According to r2SCAN, ordered Mg$_{2.5}$Cd$_{0.5}$Bi$_2$ (No. 160) has a volume of 29.1 A^3/atom. According to r2SCAN, RaTe2 (C2/c) has a volume of 44.4 A^3/atom. At the r2SCAN level, TaCoPb$_2$O$_6$ (No. 225) shows a volume of 12.0 A^3/atom. According to r2SCAN, ScYS$_3$ (No. 62) has a volume of 21.3 A^3/atom. According to r2SCAN, Be$_2$ScSi$_2$ (No. 164) has a volume of 15.0 A^3/atom. According to r2SCAN+rVV10, Tl2CdSe4 (I-4) has a volume of 29.3 A^3/atom. According to r2SCAN+rVV10, HgRbCl$_3$ (No. 123) has a volume of 27.5 A^3/atom. At the PBE level, TlPtCs (No. 216) shows a volume of 37.1 A^3/atom. At the PBE level, HgRh$_2$Ce (No. 225) shows a volume of 18.9 A^3/atom. According to r2SCAN, tetragonal tungsten trioxide (No. 130) has a volume of 13.5 A^3/atom. Measurements on WO3 (P4/ncc) find a volume of 13.74 Å³/atom (diffraction). At the PBE level, PbF4 (I4/mmm) shows a volume of 17.1 A^3/atom. In the lab, it shows a volume of 14.48 Å³/atom (diffraction). At the r2SCAN+U level, NaCrB2O5 (P-1) shows a volume of 10.2 A^3/atom. At the r2SCAN level, Al$_2$IrRh (No. 225) shows a volume of 13.3 A^3/atom. According to r2SCAN+U, ScFeAs$_2$O$_8$ (No. 10) has a volume of 10.2 A^3/atom. At the r2SCAN+rVV10 level, AlSmCaO$_4$ (No. 107) shows a volume of 11.4 A^3/atom. According to r2SCAN, ThGdN$_2$ (No. 166) has a volume of 16.4 A^3/atom. According to r2SCAN+rVV10, ordered In$_{0.5}$Al$_{0.5}$N (No. 122) has a volume of 12.6 A^3/atom. At the r2SCAN level, Al$_{16}$Rh$_7$Hf$_6$ (No. 225) shows a volume of 15.7 A^3/atom. At the r2SCAN level, NbBiBa$_2$O$_6$ (No. 225) shows a volume of 15.9 A^3/atom. According to r2SCAN+U, Ga$_2$Ba$_3$GeO$_8$ (No. 11) (no spin) has a volume of 14.3 A^3/atom. At the r2SCAN level, Tm2Yb5O8 (R-3m) shows a volume of 13.4 A^3/atom. At the r2SCAN level, CoHf$_4$P (No. 180) shows a volume of 17.8 A^3/atom. According to r2SCAN, CuMn$_3$V$_4$ (No. 229) (no spin) has a volume of 11.9 A^3/atom. According to r2SCAN, RbF$_2$ (No. 205) has a volume of 22.8 A^3/atom. According to r2SCANh, GaN (gallium nitride) (No. 156) has a volume of 11.3 A^3/atom. As measured, GaN (P63mc) has a volume of 11.52 Å³/atom (diffraction). At the r2SCAN+rVV10 level, CsPS$_3$ (No. 146) shows a volume of 32.0 A^3/atom. According to r2SCAN+rVV10, TaSrS$_3$ (No. 28) has a volume of 22.5 A^3/atom. According to r2SCAN+rVV10, Ag$_2$KBS$_3$ (No. 2) has a volume of 20.6 A^3/atom. According to PBEsol, MoSrBa$_2$O$_6$ (No. 14) has a volume of 15.4 A^3/atom. At the r2SCAN+rVV10 level, IF$_3$ (iodine trifluoride) (No. 62) shows a volume of 17.2 A^3/atom. At the r2SCAN level, Cs$_2$Ba$_4$Si$_2$O$_{10}$ (No. 87) shows a volume of 17.9 A^3/atom. According to r2SCAN, Ti$_2$Th$_3$N$_6$ (No. 139) has a volume of 13.9 A^3/atom.